First-principles data

| compound | symmetry | case | functional | remark | result | measured |
|---|---|---|---|---|---|---|
| M'-type lutetium tantalate | - | (100) plane strained biaxially by -1.2% | PBEsol | without LO-TO splitting | top zone-centre optical mode 807 1/cm | - |
| HfV4 | C2/m | - | r²SCAN | doubtful: it relaxed to a cell whose proportions differ from the given one's by over 8% | volume per atom 15.1 Å3/atom | - |
| MgMoN₂ | P6₃/mmc | (10-10) plane strained biaxially by -3% | HSE06 | - | calculated Eg (direct) 2.086 eV | - |
| SrAg₂Se₂ | I4/mmm | - | MS2 | - | formation enthalpy -0.83 eV atom⁻¹ | - |
| SrCdO₂ | P3₁21 | in the unit cell of SrZnO₂ | HSE06 | - | calculated Eg (direct) 3.215 eV | - |
| SnSi5 | I-4m2 | - | WC | without LO-TO splitting | top zone-centre optical mode 484 1/cm | - |
| Pb₄ZnTeSe₄ | I4/m | - | PET-OMAD-S (machine-learned potential) | - | volume per atom 27.2 Å3/atom | - |
| TaAs | I41md | - | B3LYP | - | volume per atom 17.9 Å3/atom | - |
| Zr₃Pd₄BiAs₃ | I222 | - | PET-OMAD-S (machine-learned potential) | - | bulk elastic modulus 107 GPa | - |
| NaLiS | P4/nmm | - | LDA | - | volume per atom 16.5 Å3/atom | - |
| SnHg₄Se₅ | I-4 | - | AM05 | doubtful | conduction-band effective mass 0.64 mₑ | - |
| B₃PAsSb | P3m1 | (0001) plane strained biaxially by -2.25% | r2SCAN0 | - | calculated Eg (direct) 3.344 eV | - |
| In₄Al₃P₄Sb₃ | R3m | - | r²SCAN | doubtful | c-axis κ_lat at 300 K 8.403 W/(m·K) | - |
| Mg2La3In | Cmmm | - | PET-OMat-S (machine-learned potential) | - | lowest q = 0 optical phonon frequency ν_opt (minus sign if imaginary) 22.95 1/cm | - |
| InSnSb₂ | R-3m | - | HISS | - | calculated bandgap energy 0.00 eV | - |
| LiAgAl₂Se₄ | I-4 | - | HSEsol | - | bulk elastic modulus 51 GPa | - |
| ScNiAs | F-43m | - | PET-OMat-S (machine-learned potential) | - | arithmetic mean of the Voigt and Reuss shear moduli 73.48 GPa; polycrystalline Young's modulus (Hill) 179.1 GPa; single-crystal elastic constant C11 195.8 GPa; single-crystal elastic constant C12 61.44 GPa; single-crystal elastic constant C44 78.01 GPa; Poisson's ratio (Voigt–Reuss–Hill average) 0.219 | - |
| distrontium cuprate | Immm | (010) plane strained biaxially by -2% | r²SCAN | - | lattice parameter along the a axis 3.440 Å; unit-cell edge length b 3.982 Å; c 12.34 Å; D_calc 5.637 g/cm³; mean nearest-neighbour distance 2.100 Å; shortest Cu nearest-neighbour distance 1.904 Å | Sr2CuO3 (Immm): a = 3.496 Å (X-ray powder diffraction, on the paper's own axes) |
| W₃B₂ | P4/mbm | - | HSE06 | - | volume per atom 11.4 Å3/atom | - |
| VWGe2Si2 | C2/m | - | HISS | - | calculated bandgap energy 0.00 eV | - |
| ordered Zn₀.₂₅Hg₀.₇₅Te | P-43m | - | WC | - | formation enthalpy -0.17 eV atom⁻¹ | - |
| Ti2WC2Si | P3m1 | - | r2SCAN+SOC | - | volume per atom 11.9 Å3/atom | - |
| LuIn₄GaN₆ | C2/m | - | PBEsol | - | formation enthalpy -0.19 eV atom⁻¹ | - |
| SrTiO3 | P21/m | - | PBEsol | - | Debye temperature ΘD from the average sound velocity 393.5 K | SrTiO3 (Pm-3m): Debye temperature 515 K (from heat capacity below 9 K, on a single crystal) |